r²SCAN gives Li4AgCl5 (space group R3m, no. 160) (+2% [1-100] uniaxial strain, lateral dimensions fixed) (remark: without LO-TO splitting) an ω_max(Γ) of 418 cm^-1.
r²SCAN gives Al3P2Sb (space group I-4m2) (on the lattice of Al3P2As) a calculated VBM–CBM gap of 1.10 eV.
HSE03 gives Ti2W2CN3 (space group Pmm2, no. 25) a density of states within about 0.2 eV of the Fermi energy of 0.189 states/eV per atom.
MS2 predicts that MnP-type NiSi (space group Pnma) has a density of states within about 0.2 eV of the Fermi energy of 0.247 states/eV per atom.
LDA gives Ru2C (space group Pnnm, no. 58) a density of states within about 0.2 eV of the Fermi energy of 1.034 states/eV per atom.
LDA gives GaN (space group P4_2/mnm, no. 136) a mean atomic volume of 11.6 Å^3/atom. In experiments on GaN (P63mc), the volume is 11.52 Å³/atom (diffraction).
HSE06 gives CaSnO2S (space group P4mm, no. 99) a calculated direct band gap of 1.920 eV.
PBEsol predicts that Cd3SSeTe (space group Imm2, no. 44) (lattice parameters set to Hg3SSeTe values) (remark: without LO-TO splitting) has an ω_max(Γ) of 236 cm^-1.
DD-r2SCANH gives AuAlS2 (space group C2/c) (+1.5% biaxial strain in the (001) plane) a calculated direct band gap of 2.333 eV.
r2SCAN+SOC gives NiCu2Zn3 (space group P4/mmm) a density of states within about 0.2 eV of the Fermi energy of 0.343 states/eV per atom.
PET-OMAD-S (machine-learned potential) predicts that Ca6Mg2C (space group Fm-3m) (remark: without LO-TO splitting) has an ω_max(Γ) of 391 cm^-1.
MS-PBEl predicts that NbPtGa (space group F-43m, no. 216) ([001] axis strained uniaxially by -1%) has a mean atomic volume of 18.0 Å^3/atom.
SCAN+rVV10 gives Cd4Zn2SeS3Te2 (space group C2, no. 5) (remark: doubtful: it includes the strain energy of another functional's geometry) a mixing energy relative to Cd2ZnS2Te and Cd2ZnSe2Te in the I-4m2 structure of 1.490 meV atom⁻¹.
SOGGA predicts that CrMn2Ga (space group Fm-3m, no. 225) ((001) plane strained biaxially by -1.2%) (remark: doubtful) has a mean atomic volume of 11.2 Å^3/atom.
RPA@r2SCAN gives TaMn4Os (space group F-43m, no. 216) an enthalpy of formation of -0.13 eV per atom.
LAK gives Si2O3 (space group P2_1/c, no. 14) a calculated VBM–CBM gap of 1.20 eV.